| Compound | Space group | Case | expt. | Theory | Remark | Result |
|---|---|---|---|---|---|---|
| Ir3P2 | P-4m2 | - | - | r²SCAN | - | density 14.73 g/cm³; mean distance to the nearest neighbour 2.283 Å; lattice constant a 3.452 Å; lattice constant c 6.041 Å; mean distance from the Ir site to its first shell of neighbours 2.437 Å |
| chalcopyrite silver aluminium selenide | - | -0.5% [001] uniaxial strain | - | r²SCAN | - | median energy of the optical transitions 5.855 eV; energy relative to the unstrained cell 0.058 meV/atom; uniaxial stress, positive in tension -0.146 GPa |
| MnHfF6 | R-3 | - | - | HSE | - | calculated band gap 5.8 eV |
| CoCuO4 | I41md | - | - | HSE | - | density of states within about 0.4 eV of the Fermi level 0.076 states/eV per atom; spin polarisation near the Fermi level 48.88 %; largest spin moment on one atom 0.940 μB |
| MnAs2O6 | P-31m | - | - | N12 | - | net magnetic moment 0.6 μB/atom |
| Pd2Se3 | R-3m | under 2 GPa | - | r²SCAN | - | calculated band gap 0.0 eV |
| RuGaH6 | R-3 | - | - | HSE | doubtful: it relaxed to a cell whose proportions differ from the given one's by over 8% | volume 8 Å³/atom |
| BaY2N2 | I4/mmm | - | - | r²SCAN | - | lattice constant a 4.437 Å; lattice constant c 11.49 Å; density 5.040 g/cm³; mean distance to the nearest neighbour 2.570 Å |
| KSrGeO3F | P-6m2 | - | - | SCAN | - | calculated smallest direct gap 3.187 eV |
| CsTl2OCl | P4/mbm | - | - | MACE-MPA-0 (machine-learned potential) | - | highest zone-centre vibration of the computed cell 205.3 cm⁻¹ |
| IrGa | P63/mmc | - | IrGa (Pm-3m): volume 13.55 Å³/atom (diffraction) | HSE | - | volume 16 Å³/atom |
| C6H16ClIN2Zn | C2/c | at 2 GPa | - | LDA+U | - | calculated smallest direct gap 4.643 eV |
| C2H3P | Cmc21 | - | - | r²SCAN+D3(BJ) | - | mean electron effective mass 1.37 m_e |
| Cr2TiNbN4 | Cm | - | - | r²SCAN | - | formation energy -1.2 eV/atom |
| TaWN2 | P-6m2 | biaxial ε_∥ = -3.6%, (0001) plane | - | optB88-vdW | - | lowest optical phonon at the zone centre (negative if imaginary) 132.4 cm⁻¹ |
| B2 NiMn | Pm-3m | - | - | LDA | - | density of states within about 0.2 eV of the Fermi level 0.975 states/eV per atom; mean Fermi velocity 2.984 10⁵ m/s; spin polarisation near the Fermi level -40.38 %; largest spin moment on one atom 3.273 μB; magnetocrystalline anisotropy (positive for an easy axis) 0.000 meV/atom; magnetocrystalline anisotropy per volume (positive for an easy axis) 0.000 MJ/m³ |
| Au3AgSn4 | R3 | - | - | SevenNet-l3i5 (machine-learned potential) | - | formation energy -0.1 eV/atom |
| MnFePd2 | I4/mmm | - | - | GGA-PBEsol | not the ground state; doubtful: it relaxed to a cell whose proportions differ from the given one's by over 8% | bulk modulus 168 GPa |
| Ta5Mn4Co | P4/mmm | - | - | GGA-PBEsol | without LO-TO splitting | highest zone-center phonon frequency 289 cm-1 |
| Mg6Ag2Ga | P-3m1 | - | - | GGA-PBEsol | - | density of states within about 0.2 eV of the Fermi level 0.294 states/eV per atom |
| UHg2 | P6/mmm | under biaxial strain of +3.6% in the (0001) plane, other dimensions fixed | - | PBEsol+SOC | - | calculated band gap 0.0 eV |
| Ru2AgNiAl4 | P4mm | - | - | HISS+SOC | - | calculated band gap 0.0 eV |
| TiWIrCu | Pm | - | - | HSE | - | density of states within about 0.2 eV of the Fermi level 0.417 states/eV per atom |
| CH6BF4N3 | R3m | under 2 GPa | - | LDA | - | hole mass (harmonic mean over directions) 3.023 m_e |
| Ca2V3O8 | C2/m | biaxial ε_∥ = +0.75%, (001) plane | - | r²SCAN | - | volume 12 Å³/atom |
| MgCdHg2Se4 | Pmm2 | - | - | SCAN+rVV10 | - | volume 28 Å³/atom |
| TaWSi3C5 | P3m1 | - | - | optB88-vdW | - | density of states within about 0.2 eV of the Fermi level 0.248 states/eV per atom |
| InCoI3 | C2/m | - | - | rev-vdW-DF2 | - | calculated band gap 0.2 eV |
| γ-nitrogen | - | under 4 GPa | - | r²SCAN+D3(BJ) | - | mean electron effective mass 0.89 m_e |
| KNaSrCaBr6 | R3 | - | - | CAM-B3LYP | - | calculated smallest direct gap 8.457 eV |
| Mg4CuPdGe2 | P-6m2 | +1% uniaxial strain along [1-100] | - | GGA-PBEsol | - | volume 18 Å³/atom |
| Sc4AgNi2Li | R-3m | - | - | HSE | - | density of states within about 0.2 eV of the Fermi level 0.579 states/eV per atom |